Calculated properties

At the r²SCAN level, Sc4Ni2AlGe4 (C2/m, No. 12) shows a cell volume per atom of 16.7 A^3/atom.
At the r²SCAN+U+rVV10 level, LiTl2MnI6 (P-1) shows a cell volume per atom of 35.4 A^3/atom.
At the r²SCAN level, BaPtAl (Pnma, No. 62) shows a cell volume per atom of 27.2 A^3/atom.
According to r²SCAN+rVV10, Tl2CdSiS4 (I-42m) has a cell volume per atom of 24.1 A^3/atom.
At the r²SCAN+rVV10 level, InGe6Te8 (R-3, No. 148) shows a cell volume per atom of 30.5 A^3/atom.
At the r²SCAN+rVV10 level, YMgBi2 (P4/nmm, No. 129) shows a cell volume per atom of 27.6 A^3/atom.
According to r²SCAN, MnNiZn (Imm2) has a cell volume per atom of 12.7 A^3/atom.
At the r²SCAN level, La2CuZn3 (Fmmm) shows a cell volume per atom of 22.1 A^3/atom.
According to r²SCAN, Ni5Pd2Pt5 (C2/m) has a cell volume per atom of 13.5 A^3/atom.
At the r²SCAN level, HfCoZnAl (F-43m, No. 216) shows a cell volume per atom of 14.6 A^3/atom.
At the r²SCAN level, NbMoMn4 (F-43m, No. 216) shows a cell volume per atom of 14.2 A^3/atom.
According to r²SCAN, C40 chromium disilicide (P6_222, No. 180) has a cell volume per atom of 11.6 A^3/atom. Experiment gives it a volume of 12.02 Å³/atom (diffraction).